crystal	space group	case	measured	method	remark	volume [Å³ per atom]
HfZrGe2O8	Cm	-	-	SevenNet-0+D3(BJ) (machine-learned potential)	-	12.5
rhombohedral InB4P3As2	R3m	at 1.5 GPa	-	DFT-PBEsol	-	14.5
tetragonal LaAgGa2Al	I-4m2	-	-	PET-OMat-S (machine-learned potential)	-	20.8
Lu2C3N6	C2/m	-	Lu2C3N6 (R32): volume = 15.16 Å³/atom (293 K, diffraction)	DFT-PBEsol	-	11.8
cubic Na2O	Fm-3m	-	volume = 14.25 Å³/atom (diffraction)	PBEsol+D3(BJ)	-	13.5
orthorhombic ordered LaCu2Zn0.5Hg1.5	C222	-	-	DFT-r2SCAN	-	20.3
rhombohedral LiScTe2	R-3m	-	-	PET-MAD-S 1.6 (machine-learned potential)	-	26.0
trigonal TlCdRhCl6	P312	+1% biaxial strain in the (10-10) plane	-	DFT-PBEsol	-	27.8
rhombohedral Al5PBi2Sb2	R3m	-	-	PET-OMat-S (machine-learned potential)	-	29.4
tetragonal AgInSe2	-	-4.5% uniaxial strain along [110]	unstrained AgInSe2 (I-42d): volume = 27.00 Å³/atom (diffraction)	DFT (LDA)	-	26.3
SrBaCu2As2	P-3m1	-	-	BEEF-vdW	-	24.6
NaLiBe2As2	P-3m1	-	-	AM05	-	16.8
triclinic VWMo2S6Se2	P1	-	-	GFN1-xTB (tight binding)	doubtful: it relaxed to a cell whose proportions differ from the given one's by over 8%	16.7
TiNbMo2O6	R3	-	-	DFT-PBEsol	doubtful	10.6
Hf4CuGeC2	P-6m2	-	-	DFT-r2SCAN	-	15.6
orthorhombic NbNi3	Pmmn	+1.6% biaxial strain in the (010) plane	unstrained NbNi3 (Pmmn): volume = 12.32 Å³/atom (diffraction)	DFT-HSE06	-	12.2
Mg6Zn2N	Fm-3m	-	-	DFT-PBEsol	-	17.3
rhombohedral Zr3S2SeTe3	R3	-	-	r2SCAN+rVV10	-	27.5
orthorhombic Pt3Au6ZnHg2	Cmm2	+2% biaxial strain in the (100) plane	-	DFT-r2SCAN	-	17.4
orthorhombic ZnPSe	Pmn21	-	-	DFT-PBEsol	-	18.8
trigonal Mo3PtS7Te	P3m1	-	-	r2SCAN+D3(BJ)	-	19.1
tetragonal CaAuMgSi2	I-4m2	-	-	rev-vdW-DF2	-	19.3
Ga2Al3P3As2	R3m	-1% biaxial strain in the (0001) plane	-	r2SCAN+rVV10	-	20.9
tetragonal CsBaAs	P4/nmm	-	-	PET-OMAD-S (machine-learned potential)	-	44.0